DFT results

rVV10 predicts that a substitutional Rh impurity at the Si site (RhSi) in CdI2-type SiS2 (P-3m1) (1 in 9) has a substitution energy of 0.1 eV.
HSE06 gives the (11-20) surface of K5LiSb2 (R-3m) (11.9 Å film) (remark: doubtful: it includes the strain energy of another functional's geometry) a surface energy of 0.3 J/m².
r²SCAN gives the (11-20) surface of mitrofanovite Pt3Te4 (R-3m) (10.0 Å film) a calculated band gap of 0.0 eV. Experiment gives bulk Pt3Te4 (trigonal layered mitrofanovite, R-3m) a band gap of 0 eV (metallic, no gap).
r2SCAN+D3(BJ) predicts that Br1 I5 Zr2 (Amm2) has a volume of 38 Å³ per atom.
LDA gives Cd1 O2 Zn1 (P3m1) a formation energy of -1.3 eV per atom.
PBEsol gives the Cu3 Ir2 (10-11) surface (R-3m) (4.6 Å film) a density of states within about 0.2 eV of the Fermi level of 1.015 states/eV per atom.
r2SCAN+D3(BJ) predicts that a substitutional Te impurity at the Se site (TeSe) (site 1 of 4) in 6R-TaSe2 (1 in 16) has a lattice constant a of 3.476 Å, a lattice constant c of 38.15 Å, a mean distance from the doped site to its 3 nearest neighbours of 2.781 Å and a change in volume per atom of 1.338 %.
HSE06 predicts that the (11-20) surface of HgZnSSe (R3m) (6.0 Å film) has a calculated band gap of 2.3 eV.